[r2SCAN meta-GGA] tetragonal Zr3TiZn4 in P4/mmm, No. 123 (remark: the magnetic order is undecided): largest atomic moment = 0.36 μB, magnetisation = 0.00 T, size of the spin polarisation at Fermi level = 0.00 %, lead of parallel spins over the best other order = -1 meV per magnetic atom
[Boltzmann equation in r²SCAN] orthorhombic calcium bismuth tantalate in Cmc2_1, No. 36: share of the lattice thermal conductivity that is tunnelling between modes at 300 K by the Boltzmann equation in r2SCAN = 41.00 %, ratio of the best direction's lattice thermal conductivity to the worst's at 300 K by the Boltzmann equation in r2SCAN = 2.08, lattice thermal conductivity in its worst direction at 300 K by the Boltzmann equation in r2SCAN = 0.88 W/(m K), mean width of the phonons, as a share of their frequency, at 300 K by the Boltzmann equation in r2SCAN = 4.50 %, mean lattice thermal conductivity in r2SCAN at 300 K = 1.51 W/(m K)
[r2SCAN meta-GGA] monoclinic LiBa2Fe2N3 in C2/c, No. 15: density = 5.26 g/cm³, energy above competing phases = -58 meV/atom, cohesive energy = 4.32 eV/atom
[r2SCAN meta-GGA] langasite-type STGS: lattice thermal conductivity along a at 300 K by the Boltzmann equation in r2SCAN = 1.44 W/(m K), lattice thermal conductivity along b at 300 K by the Boltzmann equation in r2SCAN = 1.44 W/(m K), lattice thermal conductivity along c at 300 K by the Boltzmann equation in r2SCAN = 2.39 W/(m K), free path beyond which half of the heat is carried at 300 K by the Boltzmann equation in r2SCAN = 13.5 nm, mean lattice thermal conductivity with one isotope of each element at 300 K by the Boltzmann equation in r2SCAN = 1.77 W/(m K), share of the heat-carrying phonons' scattering that is by four-phonon collisions at 300 K by the Boltzmann equation in r2SCAN = 12.1 %
[r²SCAN+DMFT at 600 K with a fixed double counting, paramagnetic, with an assumed rate for phonons] hexagonal Ta2MnFe3 in P6_3/mmc, No. 194: resistivity at 600 K by DMFT = 81 μΩ cm, Seebeck coefficient at 600 K by DMFT = 0.5 μV/K
[r2SCAN meta-GGA] tetragonal CdZnTe2 in I-42d, No. 122: density = 5.67 g/cm³, energy above competing phases = 5 meV/atom, cohesive energy = 2.33 eV/atom
[Boltzmann equation in r²SCAN] tetragonal HgBeS2 in I-42d, No. 122: share of the lattice thermal conductivity that is tunnelling between modes at 300 K by the Boltzmann equation in r2SCAN = 9.54 %, ratio of the best direction's lattice thermal conductivity to the worst's at 300 K by the Boltzmann equation in r2SCAN = 1.20, lattice thermal conductivity in its worst direction at 300 K by the Boltzmann equation in r2SCAN = 1.81 W/(m K), mean width of the phonons, as a share of their frequency, at 300 K by the Boltzmann equation in r2SCAN = 3.02 %, mean lattice thermal conductivity at 300 K by the Boltzmann equation in r2SCAN = 2.04 W/(m K)
[r2SCAN meta-GGA] orthorhombic lanthanum monogermanide in Cmcm, No. 63: bulk modulus = 67 GPa
[Boltzmann equation in r²SCAN+U] trigonal LaCrTeO6 in P-31c, No. 163: share of the lattice thermal conductivity that is tunnelling between modes at 300 K by the Boltzmann equation in r2SCAN+U = 3.74 %, mean width of the phonons, as a share of their frequency, at 300 K by the Boltzmann equation in r2SCAN+U = 0.94 %
[the Boltzmann equation for a metal (on r²SCAN's electron-phonon coupling, with PBEsol's spin-orbit correction)] cubic ScRe2 in Fd-3m, No. 227: mean free path of electrons at 300 K in r2SCAN, with any correction for spin-orbit coupling = 7.7 nm, phonon-limited resistivity at 300 K in r2SCAN, with any correction for spin-orbit coupling = 16.28 μΩ cm, resistivity at 300 K of a square wire 8 nm wide in r2SCAN, with any correction for spin-orbit coupling = 30.6 μΩ cm, Drude lifetime of the electrons at 300 K in r2SCAN, with any correction for spin-orbit coupling = 11.1 fs, ratio of the highest to the lowest resistivity by direction = 1.00, phonon-limited resistivity at 300 K along the best direction = 16.28 μΩ cm
[r²SCAN with the coupling to phonons] tetragonal Sc4ZrN4 in I4/m, No. 87: Sommerfeld coefficient γ in r2SCAN, with any correction for spin-orbit coupling = 6.82 mJ/(mol K²)
[HSE06+D3] Mg2Sn2AsP3 in C2: computed band gap = 2.1 eV
[r2SCAN meta-GGA] orthorhombic Mg2GeSiN4 in Pmn2_1, No. 31: lattice thermal conductivity in its best direction at 300 K by the Boltzmann equation in r2SCAN = 75.03 W/(m K)
[r2SCAN meta-GGA] trigonal SrPbTeO6 in P312, No. 149: volume = 15 Å³/atom
[HSE06 hybrid DFT] cubic spinel cadmium indate (remark: or more): least vertical distance from the electrons' band to the next, near its edge, in HSE06 = 3 eV
[r²SCAN, with independent particles] orthorhombic Th3SiBi2 in Fddd, No. 70: film's extinction coefficient k at 193 nm = 2.60, film's refractive index n at 193 nm = 1.09, thickness for an optical density of 3 at 193 nm = 43 nm
[r2SCAN meta-GGA] monoclinic LaHo3S6 in P2_1/m, No. 11: volume = 24 Å³/atom
[HSE06 hybrid DFT] monoclinic In2Te2Se in Cc, No. 9: net moment = 0.0 μB/atom
[r2SCAN meta-GGA] Cr2Mn3Ga in P-3m1: ratio of the second-greatest to the greatest of the three principal plasma energies = 0.99, share of sunlight that a flat surface absorbs = 46 %, transmittance of daylight through a film 10 nm thick = 39 %, plasmonic quality −ε1/ε2 at 633 nm = 0.00, reflectance at 633 nm = 43 %, contrast of the reflectance between polarisations at 633 nm = 2 points
[rev-vdW-DF2] K2AuGa in R3m: net moment = 0.0 μB/atom
[r2SCAN meta-GGA] cubic Zr3Al3C in Fd-3m, No. 227: net moment = 0.0 μB/atom
[r²SCAN+rVV10] C40 VSi2 in P6422: shear modulus = 165 GPa, Young's modulus = 384 GPa; vs experimental value: shear modulus = 147.9 GPa (single crystal, Hill average of measured single-crystal elastic constants), Young's modulus = 342.6 GPa (single crystal, Hill average of measured single-crystal elastic constants)
[a photodiode's simulation (drift-diffusion, with HSE06's gap and AMSET on r²SCAN's bands)] orthorhombic lead bismuth oxyiodide in Cmcm, No. 63: photodiode bandwidth = 3.98 GHz, bandwidth-efficiency product = 0.221 GHz, saturation current density = 3024.5 A/cm²
[r2SCAN meta-GGA] tetragonal MgSb2O4 in P4_2/mbc, No. 135 (remark: without LO-TO splitting): top optical phonon = 751 cm-1
[Boltzmann equation in r²SCAN] monoclinic gadolinium oxide in C2/m, No. 12 (remark: without scattering by spins): ratio of the best direction's lattice thermal conductivity to the worst's at 300 K by the Boltzmann equation in r2SCAN = 1.32, lattice thermal conductivity in r2SCAN at 300 K in the worst direction = 2.43 W/(m K), mean lattice thermal conductivity at 300 K by the Boltzmann equation in r2SCAN = 2.89 W/(m K); vs experimental value: Gd2O3 (Ia-3): thermal conductivity = 0.1 W/(cm K)
[r2SCAN meta-GGA] hexagonal SrCaP2 in P-62m, No. 189: volume = 26 Å³/atom
[HSE06 hybrid DFT] orthorhombic Ca2Si in Pnma: energy of formation = -0.5 eV/atom; vs experimental value: formation enthalpy = -168 kJ/mol (powder, 298 K, Knudsen effusion mass spectrometry and microbalance)
[r²SCAN+rVV10] Sr4CdTl3 in I4/mmm, (100) surface: surface energy = 0.7 J/m2
[r²SCAN+U] rhombohedral CaMn2SnO6 in R3, No. 146: density = 5.21 g/cm³, energy above competing phases = 58 meV/atom
[r2SCAN meta-GGA] NiMnO2(OH) in Cmc21: lowest optical vibration at Γ = 107 cm⁻¹
[r²SCAN, without spin-orbit coupling, averaged at 300 K, over all directions] orthorhombic MgSn2O5 in Cmcm, No. 63: mean hole mass = 1.94 mₑ
[r2SCAN meta-GGA] hexagonal TiVB4 in P6/mmm, No. 191: phonon-limited resistivity at 300 K along the best direction = 7.58 μΩ cm